Computed values

formula, symmetry, case, functional, remark, result, lab value
hexagonal Al3Gd2Mg, "P63/mmc, hexagonal", -, PBE+U, -, formation energy -0.39 eV per atom, -
zirconium(IV) selenide, -, "nanosheet, in-plane uniaxial ε = +1.5%, ⊥ shortest lattice translation", PET-MAD-S 1.6+D3(BJ) (machine-learned potential), -, strain energy 1.968 meV per atom; uniaxial stress as force per unit width (positive for tension) 0.997 N/m, -
hexagonal Co6HfGe6, "P6/mmm, hexagonal", "uniaxial ε_[11-20] = +2%, ε⊥ = 0", PBEsol, -, mean density of states in a window of roughly ±0.4 eV centred on EF 0.725 states/eV per atom; strain energy 4.824 meV per atom; uniaxial stress (tension positive) 6.037 GPa, -
Nb3CrO8, Immm, -, SevenNet-l3i5 (machine-learned potential), -, volume per atom 12.2 Å^3/atom, -
cubic SnSi3C4, "P-43m, cubic", uniaxial [111] strain of -1%, PBE, -, calculated lowest direct bandgap 1.753 eV, -
orthorhombic PbTi2Ba3O9, "Amm2, orthorhombic", at 8 GPa, PBE, -, cell parameter a 4.077 angstrom; unit-cell parameter b 17.18 angstrom; c-axis lattice parameter 5.722 angstrom; mass per unit volume 7.118 g/cm3; mean nearest-neighbour (NN) spacing 2.135 angstrom; shortest Pb–neighbor distance in the first coordination shell 2.038 angstrom, -
MoFeCu2, Pmmm, -, PBEsol, -, formation energy 0.25 eV per atom, -
rhombohedral SnGe3, "R3m, rhombohedral", -, LAK, -, formation energy 0.06 eV per atom, -
tetragonal Ti2BaSrO6, "P4/mmm, tetragonal", -2% (001) biaxial strain, PBEsol, -, cell parameter a 3.853 angstrom; c-axis lattice parameter 7.966 angstrom; mass per unit volume 5.851 g/cm3; mean nearest-neighbour (NN) spacing 2.099 angstrom; shortest Ba–neighbor distance in the first coordination shell 2.724 angstrom; longest Ba bond length in the first coordination shell 2.815 angstrom, -
beta-Cu2P2O7, C2/m, +0.5% biaxial strain in the (100) plane, CHGNet 0.3.0 (machine-learned potential), not the ground state, volume per atom 11.8 Å^3/atom, unstrained Cu2P2O7 (C2/m): volume = 10.91 Å³/atom (diffraction)
MoO2Br2, Cc, -, rev-vdW-DF2, doubtful, electron effective mass m* 0.99 mₑ, -
monoclinic Zn3CdSe2Te2, "Pm, monoclinic", at 0.5 GPa, r2SCAN+D4, -, volume per atom 26.4 Å^3/atom, -